Calculated properties

W2Ni3Si (R-3m) was studied in r²SCAN, where its formation energy equals -0.3 eV/atom. Ti4C3N (R-3m, #166) was studied in r²SCAN, where its bulk modulus equals 271 GPa. Within r²SCAN, Hf5Sb3 (hafnium antimonide) (I4/mcm, #140) is found to have a density of 12.15 g/cm³, a cohesive energy of 5.42 eV/atom and a states at Fermi level of 0.817 per eV per atom. Within r2SCAN, with faces that a learned potential relaxed and DFT didn't, V4O (vanadium oxide) (P4/nmm, #129) is found to have a formation energy of a 5 nm particle, from slabs that a learned potential relaxed and DFT didn't of -0.705 eV per atom. Within r²SCAN, CoIr4Zn2SiB2 (P4/mbm, #127) is found to have a density of 14.14 g/cm³, an energy above competing phases of 35 meV/atom, a cohesive energy of 5.69 eV/atom and a states at Fermi level of 0.15 per eV per atom. CaPt2As (Pnma) was studied in r2SCAN+rVV10, where its density equals 11.48 g/cm³, its energy above competing phases equals 85 meV/atom, its cohesive energy equals 5.23 eV/atom and its states at Fermi level equals 0.36 per eV per atom. Within HSE06, Zn2Ga2S5 (zinc gallium sulfide) (P1, #1) is found to have a calculated band gap of 2.8 eV. PbMg3Ti4O12 (lead magnesium titanium oxide) (R-3, #148) was studied in r²SCAN, where its density equals 4.65 g/cm³, its energy above competing phases equals 9 meV/atom and its cohesive energy equals 6.10 eV/atom. Within r²SCAN, GaAl3N4 (gallium aluminum nitride) (Pmn2_1, #31) (anion: N) is found to have an energy of hydrolysis to NH3 of -1.33 eV per H₂O. Mg3(PO4)2 (P2_1/c, #14) was studied in HSEsol, where its calculated band gap equals 6.6 eV. Within r²SCAN, ZrMo2C3 (zirconium molybdenum carbide) (P6_3/mmc, #194) is found to have a magnetic moment of 0.0 μB/atom. Cu4O3 (copper oxide) (I4_1/amd, #141) was studied in r2SCAN+U+rVV10, where its formation energy equals -0.7 eV/atom. Cu16ZnGa15Se16S15I (P1, #1) was studied in r²SCAN, where its Debye mean of the sound speeds equals 2.85 km/s, its highest sound speed in any direction equals 5.19 km/s, its lowest sound speed in any direction equals 2.03 km/s, its acoustic impedance of a polycrystal equals 24.6 MRayl and its least lattice thermal conductivity at 300 K by Cahill's model equals 0.69 W/(m K). Within TDDFT on the F centre (PBE0, in an embedded cluster), SrCaO2 (P4/mmm) is found to have a mean energy of the F centre's absorption band by TDDFT of 3.46 eV, a photon energy of the lowest part of the F centre's band by TDDFT of 3.19 eV and a splitting of the F centre's band by TDDFT of 0.83 eV. AuCu3-type ScIn3 (Pm-3m) was studied in r²SCAN, where its volume equals 23 Å³/atom. In experiments on ScIn3 (Pm-3m), the volume is 22.18 Å³/atom (diffraction). NbVO5 (niobium vanadium oxide) (Pnma, #62) was studied in r2SCAN+rVV10, where its density equals 3.24 g/cm³, its energy above competing phases equals 19 meV/atom and its cohesive energy equals 6.43 eV/atom.